## Au2Pd3Mg (No. 164), using the MgPd3Cu2 cell parameters
HSEsol results
calculated band gap: 0.00 eV

## Ga4Al2P3As3 (P-4m2), +1.5% uniaxial strain along [100]
DFT-r2SCAN results
calculated band gap: 1.57 eV

## SnPb5S5Se (No. 156), biaxial ε∥ = +3.6%, (0001) plane
DFT-r2SCAN results
lowest optical phonon at the zone centre (negative if imaginary): -77.21 cm⁻¹

## HgNaCsSe2 (No. 119)
PET-OMat-S (machine-learned potential) results
shear modulus (Hill average): 8.85 GPa
Young's modulus (Hill average): 22.65 GPa
elastic constant C11: 39.01 GPa
elastic constant C12: 8.44 GPa
elastic constant C13: 9.49 GPa
elastic constant C33: 24.33 GPa

## AlCuIrTa (No. 216)
PET-OMAD-S (machine-learned potential) results
remark: without LO-TO splitting
top optical phonon: 276 cm-1

## CdO (No. 160)
DFT-HSE06 results
volume: 16.3 Å³/atom
lab value: CdO (Fm-3m): volume = 12.95 Å³/atom (diffraction)

## kesterite ZnCu2GeS4 (No. 82), biaxial ε∥ = +1%, (100) plane
r2SCAN+rVV10 results
volume: 18.4 Å³/atom

## Ti4Ta4Se3S (I4mm)
r2SCAN+D3(BJ)-ATM results
volume: 18.1 Å³/atom

## Ba3SrO4 (Pm-3m), +3% shear strain between [110] and [001]
DFT-HSE06 results
calculated band gap: 3.44 eV

## CuCa2O2Br (No. 166)
LDA+U results
mean electron mass: 0.59 m_e

## LuBa2PO6 (No. 225), biaxial ε∥ = +1.6%, (001) plane
PBEsol+D3(BJ) results
energy relative to the unstrained cell: 6.228 meV/atom
mean in-plane stress, positive in tension: 5.149 GPa

## AgRbSb2S4 (No. 5)
r2SCANh+SOC results
volume: 30.7 Å³/atom